Computed values

CdS, (11-20) film, ≈8 Å thick, S → Se substitution at the outermost S sites by HSE06@PBE => VBM depth below vacuum 6.60 eV
Zr<sub>2</sub>TiS<sub>3</sub>Se<sub>3</sub> (R3), sheet, 2 ML by DFT-LDA (remark: doubtful) => VBM depth below vacuum 5.81 eV
Ga<sub>2</sub>AlPSb<sub>2</sub> (P3m1), (11-20) facet, 8.4 Å thick film by GGA-PBE => VBM depth below vacuum 4.72 eV
cristobalite-type GeO<sub>2</sub> (P4<sub>1</sub>2<sub>1</sub>2), (001) facet, 7.2 Å thick film by PBEsol+D3(BJ) => VBM depth below vacuum 8.02 eV
BiSbTe<sub>3</sub> (P2<sub>1</sub>/m), sheet, 2 ML by PBE0@PBE => VBM depth below vacuum 5.17 eV
Sc<sub>2</sub>GaAlN<sub>4</sub> (P4/mmm), (110) facet, 6.5 Å thick film by SCAN => VBM depth below vacuum 3.95 eV
BiSbSeTe2, neutral Se vacancy in a sheet, 35-atom cell by GGA-PBEsol => VBM depth below vacuum 4.69 eV
3R-WS<sub>2</sub> (R3m), sheet, 2 ML by PBE+D3(BJ) (remark: doubtful) => VBM depth below vacuum 5.28 eV [measured: WS2 (R3m): ionisation energy 5.74 eV (film, 1 layer)]